Crystal	Space group	Case	experiment	Functional	V/N [Å^3/atom]
thallium(I) metaphosphate (TlPO$_3$)	P2$_1$, no. 4	-	-	r2SCAN+rVV10	16.1
EuPb$_2$As$_2$	P$\bar{3}$m1, no. 164	-	-	r2SCAN+rVV10	29.8
Ac$_2$AuSi	Amm2, no. 38	-	-	DFT-r2SCAN	30.3
cubic gallium monophosphide	-	-	volume = 20.24 Å³/atom (diffraction)	DFT-r2SCAN	20.2
LaTi$_3$PbBi$_3$	Fmmm, no. 69	-	-	DFT-r2SCAN	24.7
Y$_2$MgTe$_4$	R$\bar{3}$m, no. 166	-	-	r2SCAN+rVV10	32.1
Cs2Mg(CO3)2	R-3m	-	-	HSE06+D3	14.9
sodium tetrachlorozincate (Na$_2$ZnCl$_4$)	Fd$\bar{3}$m, no. 227	-	-	r2SCAN+rVV10	22.8
SrAu$_2$O$_2$	I4$_1$/amd, no. 141	-	-	DFT-r2SCAN	17.5
Pt$_3$B	Cmcm, no. 63	no spin	-	r2SCAN+rVV10	13.5
δ-YH2	Fm-3m	-	volume = 12.02 Å³/atom (diffraction)	DFT-PBE	11.8
La$_3$ThPO$_5$	P3m1, no. 156	-	-	DFT-r2SCAN	18.0
ThCr2Si2-type BaPd2As2	I4/mmm	-	-	r2SCAN+rVV10	20.9
BaSrAl6	Pmm2	-	-	DFT-r2SCAN	25.1
CdSnCl6	P312	-	-	r2SCAN+rVV10	24.2
ordered Cs$_{0.5}$Na$_{1.5}$O	R3m, no. 160	-	-	DFT-r2SCAN	19.2